First-principles data

crystal & symmetry & case & theory & remark & result & experiment \\
\hline
MnPt8 & I4/mmm & +2.25% shear strain between [100] and [001] & DFT (r2SCAN) & - & lowest Γ-point phonon frequency excluding acoustic modes (imaginary reported as negative) 93.07 cm^-1 & - \\
rhombohedral CuAuSn & R3̄m & on the lattice of CuInSn & DFT (r2SCAN) & - & mean density of states in a window of roughly ±0.2 eV centred on EF 0.379 states/eV per atom; free-carrier plasma energy averaged over all directions 6.811 eV; basal-plane Drude plasma energy ħω_p 7.263 eV; Drude plasma energy ħω_p along the c axis 5.801 eV; ρ0λ averaged over transport directions 11.08 10⁻¹⁶ Ω m²; basal-plane ρλ 10.00 10⁻¹⁶ Ω m² & - \\
monoclinic PdP₂ & C2/c & - & MGGAC & - & computed direct gap Eg,dir 1.052 eV & - \\
monoclinic ordered PbSnSeTe₀.₅S₀.₅ & Cm & - & rSCAN & doubtful: it includes the strain energy of another functional's geometry & E_mix (ref. PbSnSeTe and PbSnSeS, both C2/m) 3.414 meV/atom & - \\
cubic Zn₂Si & Fm3̄m & -2% biaxial strain in the (001) plane & DFT (r2SCAN) & - & calculated density 5.388 g/cm³; average nearest-neighbor distance ⟨dNN⟩ 2.516 Å; minimum first-shell distance around Zn 2.516 Å; longest Zn bond length in the first coordination shell 2.516 Å; out-of-plane strain normal to (001) 2.399 % & - \\
orthorhombic YMoN₃ & Ama2 & +1.5% biaxial strain in the (010) plane & hybrid DFT (HSE06) & - & computed band gap 1.98 eV & - \\
MgScPdSn & F-43m & - & SOGGA11 & - & mean density of states in a window of roughly ±0.2 eV centred on EF 0.414 states/eV per atom; free-carrier plasma energy averaged over all directions 4.673 eV; ρ0λ averaged over transport directions 15.38 10⁻¹⁶ Ω m² & - \\
tetragonal ordered In₀.₄Al₀.₆As & I4̄m2 & - & PET-OMAD-S (machine-learned potential) & - & mean atomic volume 24.9 A^3/atom & - \\
rutile SnO₂ & - & -0.75% biaxial strain in the (100) plane & hybrid DFT (HSE06) & - & computed band gap 2.89 eV & unstrained SnO2 (rutile, P42/mnm): band gap 3.7 eV \\
Mg2AgZn2Hg & C2/m & +1.5% biaxial strain in the (001) plane & PET-OMat-S (machine-learned potential) & - & E_strain 2.447 meV/atom; avg. in-plane stress (+ = tension) 1.317 GPa & - \\
cubic CsPbF₃ & - & - & PET-MAD-S 1.6+D3(BJ) (machine-learned potential) & - & mean atomic volume 22.3 A^3/atom & volume 22.12 Å³/atom (diffraction) \\
Li2Ga2S2TeSe & C2 & - & DD-RSH-CAM+SOC & - & computed band gap 3.71 eV & - \\
monoclinic Hf₂Zr₂TiCrN₆ & C2 & - & r2SCAN+SOC & not the ground state & mean density of states in a window of roughly ±0.4 eV centred on EF 0.345 states/eV per atom; highest spin moment of any atom 2.563 μ_B; largest orbital moment magnitude on any atom 0.019 μ_B & - \\
Ga2GeTe & I-42d & +3% biaxial strain in the (001) plane, other dimensions held & DFT (r2SCAN) & without LO-TO splitting & highest-frequency Γ mode without LO–TO splitting 271 cm^-1 & - \\
tetragonal BaPdSi₃ & I4mm & - & optB88-vdW & - & formation energy from the elements -0.53 eV atom⁻¹ & - \\
HgYOSe & C2 & - & TM & doubtful & mean atomic volume 20.5 A^3/atom & - \\